DFT results

orthorhombic YMoC<sub>2</sub> (Pnma, No. 62); PBEsol; formation energy: -0.33 eV per atom
ZnAsP (I212121); r2SCANh; formation energy: -0.18 eV per atom
PrMnCoSi2 (I-4m2); r²SCAN; formation energy: -0.62 eV per atom
Ti5Ga4 (P63/mcm); PBEsol; formation energy: -0.48 eV per atom
In3GaBi4 (P-43m); r2SCAN+rVV10; formation energy: 0.06 eV per atom
hexagonal K<sub>2</sub>HfO<sub>3</sub> (P6<sub>3</sub>/mcm, No. 193); r²SCAN; formation energy: -2.72 eV per atom
monoclinic ordered CdSnSb<sub>1.5</sub>P<sub>0.5</sub> (C2, No. 5); r2SCAN+rVV10; formation energy: -0.06 eV per atom
TiV3O9 (Cc); HSE06; formation energy: -2.60 eV per atom
MnV2O5 (Cmcm); r2SCAN+U; formation energy: -2.38 eV per atom
orthorhombic Sc<sub>3</sub>Se<sub>4</sub> (Cmmm, No. 65); r²SCAN; formation energy: -1.96 eV per atom
cubic HfW<sub>3</sub>N<sub>4</sub> (Pm-3m, No. 221); r²SCAN; formation energy: -0.28 eV per atom
monoclinic Ba<sub>2</sub>(CN<sub>2</sub>)Cl<sub>2</sub> (C2/m, No. 12); r²SCAN; formation energy: -1.83 eV per atom
Cd2MnTe3 (I-4m2); HSEsol; formation energy: -0.59 eV per atom
Gd<sub>2</sub>Zr<sub>2</sub>O<sub>7</sub> pyrochlore; r²SCAN; formation energy: -3.75 eV per atom
Y2CuS (Cmcm); r²SCAN; formation energy: -1.28 eV per atom
monoclinic NiIrO<sub>4</sub> (P2/c, No. 13); r²SCAN; formation energy: -0.91 eV per atom
orthorhombic MgB<sub>4</sub> (Pnma, No. 62); PBEsol; formation energy: -0.14 eV per atom; vs measured: formation enthalpy = -105.1 kJ/mol, or -0.2179 eV/atom (298 K)
cubic Lu<sub>2</sub>Mn<sub>2</sub>O<sub>7</sub> (Fd-3m, No. 227); HSE06; formation energy: -2.64 eV per atom
Bi2O3 (P-421c); r2SCAN+rVV10; formation energy: -1.33 eV per atom; vs measured: Bi2O3 (P21/c): formation enthalpy = -570.7 kJ/mol (298 K, Kubaschewski thermochemical tables)
Er2Tc3Os (P63/mmc); r²SCAN; formation energy: -0.32 eV per atom
6H-BaFeO<sub>3</sub>; r²SCAN; formation energy: -2.24 eV per atom
CaPo (Fm-3m); r²SCAN; formation energy: -1.65 eV per atom
tetragonal TlSr<sub>2</sub>CaCu<sub>2</sub>O<sub>7</sub> (P4/mmm, No. 123); r²SCAN; formation energy: -1.88 eV per atom
tetragonal Li<sub>2</sub>CaP<sub>2</sub> (I4/mmm, No. 139); LAK; formation energy: -0.91 eV per atom